First-principles data

We ran r²SCAN+rVV10 on K2ZnP2O7 (P42/mnm) and found that its total magnetic moment per atom is 0.00 Bohr magnetons per atom.
When ScNi4Al (P4/mmm) is calculated with DFT-r2SCAN, the B_0 is 165 GPa.
We ran DFT-r2SCAN on NaMn2AsSe (I4mm) and found that its maximum local magnetic moment is 3.96 μ_B, its saturation magnetization is 0.00 T and its energy advantage of parallel spin alignment over the best alternative arrangement is -482 meV per magnetic atom.
When TlSH (Cmcm) is calculated with r²SCANh, the calculated minimum direct band gap is 1.91 eV, the calculated energy gap including spin-orbit interaction is 1.24 eV, the density is 5.88 g/cc and the decomposition energy (negative if stable) is 17 meV atom⁻¹.
We ran DFT-r2SCAN on SrCu2Te2 (P-3m1) and found that its heat of formation is -0.77 eV/atom.
Experimentally, HfSiO4 (I41/amd) has a highest zone-centre phonon of 1022 cm⁻¹ (powder, Raman spectroscopy). We ran DFT-r2SCAN on HfSiO4 (I41/amd) (remark: without LO-TO splitting) and found that its highest Γ-point phonon frequency is 1028 1/cm.
We ran DFT-r2SCAN on CsLiFe2O4 (P21) and found that its calculated bandgap is 2.65 eV.
We ran r²SCAN+rVV10 on Pt4Se3Br2 (I-4m2) and found that its total magnetic moment per atom is 0.00 Bohr magnetons per atom.
When NaLi2MoF6 (R3) (start: HSE06) is calculated with G0W0@HSE06, the bandgap from single-shot GW on top of HSE06 is 7.34 eV, the minimum direct quasiparticle gap within a single spin channel (G_0W_0, HSE06 starting point) is 7.73 eV, the CBM exchange splitting (G0W0, HSE06 starting point) is 0.35 eV and the VBM spin splitting (G0W0, HSE06 starting point) is 4.76 eV.
We ran an optimally tuned hybrid (PBE-based) on KAs2BrCl6 (Ima2) and found that its tuned SR EXX fraction is 38.9 % and its position variance ⟨r²⟩ − ⟨r⟩² of the tuning Wannier function is 4.36 Å².
We ran HSEsol on MgCdPN3 (Cc) and found that its heat of formation is -0.68 eV/atom.
We ran r²SCAN+rVV10 on Cs2CeCl4F2 (C2/m) and found that its heat of formation is -2.84 eV/atom.
When Sc6NpO12 (R-3) is calculated with DFT-r2SCAN (remark: the magnetic order is undecided), the maximum local magnetic moment is 1.01 μ_B, the saturation magnetization is 0.05 T and the energy advantage of parallel spin alignment over the best alternative arrangement is 0.0 meV per magnetic atom.
We ran DFT-PBE on Mg6SiSb2Te (P1) and found that its density is 3.18 g/cc, its decomposition energy (negative if stable) is 42 meV atom⁻¹ and its cohesive energy is 2.51 eV/atom.
We ran DFT-r2SCAN on KCrIrAs2 (I-4m2) and found that its average volume per atom is 21.8 A^3/atom.
Experiment gives Fe3O4 (magnetite, α, Fd-3m) a formation enthalpy of -1118.4 kJ/mol (298 K). We ran r²SCAN+U on Fe3O4 (C2/c) and found that its heat of formation is -1.57 eV/atom.
We ran PBEsol, harmonic on BaAl2O4 (P6322) and found that its lowest non-acoustic phonon frequency at Γ using the PBEsol functional (negative values denote imaginary modes) is 41 1/cm, its highest Γ-point phonon frequency without LO-TO splitting (PBEsol) is 956 1/cm, its PBEsol frequency of the softest cell-doubling mode (negative values denote imaginary modes) is -76 1/cm, its GGA-PBEsol frequency of the leading phonon instability (negative, 0 if absent) is -76 1/cm and its highest phonon frequency calculated with PBEsol is 965 1/cm.
When CsHgF (Pnma) is calculated with DFT-r2SCAN, the density is 6.43 g/cc, the decomposition energy (negative if stable) is 129 meV atom⁻¹ and the cohesive energy is 2.45 eV/atom.
When NaPdCrF6 (R3) is calculated with r²SCAN+U, the density is 4.02 g/cc and the decomposition energy (negative if stable) is 42 meV atom⁻¹.
We ran r²SCAN+U on LiCoVF7 (P-1) and found that its calculated minimum direct band gap is 1.35 eV.
We ran DFT-HSE06 on TiBr2F (P42/mmc) and found that its calculated minimum direct band gap is 2.74 eV.
When Li2PdBr4 (I4/m) is calculated with DFT-HSE06, the calculated bandgap is 2.91 eV.
When CoPt3O6 (Cmmm) is calculated with DFT-r2SCAN, the shear modulus is 81 GPa and the Young's modulus E is 216 GPa.
We ran DFT-r2SCAN on V4CP3 (P63/mmc) and found that its average volume per atom is 12.1 A^3/atom.
We ran r²SCAN+U+rVV10 on Rb4Cr3Cl10 (P-1) and found that its average volume per atom is 27.2 A^3/atom.
We ran DFT-r2SCAN on RbBaAgC4 (I4mm) and found that its r2SCAN electronic dielectric constant is 3.25.
We ran DFT-r2SCAN on SrTl3 (Pm-3m) and found that its heat of formation is -0.31 eV/atom.
Experiment gives FeVO4 (P-1) a density of 3650 kg/m³. We ran r²SCAN+U on wolframite-type FeVO4 (P2/c) and found that its density is 4.76 g/cc and its decomposition energy (negative if stable) is 30 meV atom⁻¹.
When NaGaSeS (Cc) is calculated with r²SCAN+rVV10, the total magnetic moment per atom is 0.00 Bohr magnetons per atom.
We ran DFT-r2SCAN on LuOF (P4/nmm) and found that its average volume per atom is 12.6 A^3/atom.
When Na3ScO2(N3)2 (R-3m) is calculated with r²SCANh, the heat of formation is -1.07 eV/atom.
We ran DFT-r2SCAN on MgBeSiO4 (I-4) and found that its heat of formation is -2.94 eV/atom.